Computed values

Task: estimate the HSE06@PBE result for cerussite (lead carbonate) ((001) biaxial strain, ε = +2%).
Answer: calculated band gap 4.94 eV
Measurements on unstrained PbCO3 (Pnma) find a band gap of 4.4 eV.

Task: estimate the PW91 result for a sheet of BiSb3S6 (+1.6% biaxial strain in its plane).
Answer: ionization energy 5.83 eV

Q: What does rigid-ion Morse (force field) give for cubic BTO ((001) biaxial strain, ε = -1.5%)?
A: The energy relative to the unstrained cell is 3.940 meV/atom and the mean in-plane stress, positive in tension is -3.357 GPa.

Q: What does PBE give for GdInN2 (R-3m) (+3% biaxial strain in the (0001) plane)?
A: The magnetic moment is 1.75 μB per atom.

Q: What does r2SCAN give for silver palladium bromide (Ag2PdBr4) (P4/mmm) (with the lattice vectors of K2PdBr4)?
A: The hole mass (harmonic mean over directions) is 1.987 m_e.

Q: What does r2SCAN give for ordered Sn0.5Si0.5O2 (P-3m1) (with the lattice vectors of GeSiO4)?
A: The calculated band gap is 3.70 eV.

Q: What does PBEsol give for Hf3Nb2Cr3N8 (Pm) (+4.5% biaxial strain in the (100) plane, other dimensions held)?
A: The magnetic moment is 0.44 μB per atom.

Task: estimate the PET-MAD-S 1.6 (machine-learned potential) result for β-Li3PO4 (Pmn21) (+1.5% biaxial strain in the (100) plane).
Answer: volume 9.8 Å³ per atom
Experimentally, unstrained Li3PO4 (Pmn21) has a volume of 9.72 Å³/atom (diffraction).

Q: What does PET-OMat-S (machine-learned potential) give for LuCuNCl (P3m1) (remark: without LO-TO splitting)?
A: The highest zone-center phonon is 618 cm⁻¹.

Task: estimate the SevenNet-0+D3(BJ) (machine-learned potential) result for Hg5S4Se (Imm2) (remark: without LO-TO splitting).
Answer: highest zone-center phonon 269 cm⁻¹

Q: What does PBE give for ordered GeS0.5Se0.5 (R-3m) (at a pressure of 4 GPa)?
A: The lowest optical phonon at the zone centre (negative if imaginary) is -70.57 cm⁻¹.

Q: What does MACE-MPA-0 (machine-learned potential) give for magnesium cadmium zinc oxide (MgCdZn2O4) (P3m1) ((0001) biaxial strain, ε = +1.5%)?
A: The volume is 13.6 Å³ per atom.